Computed values

β-CdP2 (space group P43212) by r2SCAN → formation energy -0.2 eV per atom
zero-dimensional perovskite Cs4PbBr6 (space group R-3c) by PBEsol → lattice constant a 13.596 Å, lattice constant c 17.144 Å; vs expt.: a = 13.719, c = 17.308 Å (trigonal zero-dimensional halide, powder, 298 K, hexagonal setting, synchrotron XRD)
cubic sodium wolframate by r2SCAN → cohesive energy 5.41 eV per atom
Ba2GaSe4 (space group P21/c), on the r2SCAN+rVV10 structure by HSE06 → calculated band gap 1.9 eV; vs expt.: band gap 1.63 eV (UV/vis/NIR diffuse reflectance)
Fe7C3 (space group Pnma) by PBE+D3 → bulk modulus 263 GPa; vs expt.: Fe7C3 (hexagonal, ferromagnetic, P63mc): bulk modulus 201 GPa (300 K, powder XRD in diamond-anvil cell and multi-anvil press)
RTP (space group #33) by AM05 → lattice constant a 13.016 Å, lattice constant b 6.535 Å, lattice constant c 10.590 Å; vs expt.: a = 12.963, b = 6.503, c = 10.562 Å (293 K, diffraction, on the paper's own axes)
PbTl4Te3 (space group #140) by optB88-vdW → calculated least direct gap 0.21 eV; vs expt.: band gap 0.19 eV (tetragonal, single crystal, ellipsometry / UV-vis diffuse reflectance)
3C-carborundum by AM05 → TO phonon at Γ 788 cm⁻¹; vs expt.: zone-centre TO phonon 796 cm⁻¹ (cubic)
scheelite strontium tungsten oxide, on the r2SCAN structure by DD-r2SCANH with spin-orbit coupling → calculated least direct gap 7.55 eV
ScF3 (space group Pm-3m) by AM05 → volume 16 Å³ per atom; vs expt.: volume 16.15 Å³/atom (300 K, diffraction)
α-tetraphosphorus trisulfide by PBE0 (remark: it relaxed far from the starting structure) → calculated band gap 4.5 eV
rock salt sodium fluoride (space group #225), on the r2SCAN structure by HSE06 (remark: on the structure from r²SCAN, of the electrons alone, at long wavelengths) → refractive index 1.33, birefringence 0.000; vs expt.: refractive index 1.3258 (NaCl structure, at 589 nm, 298 K)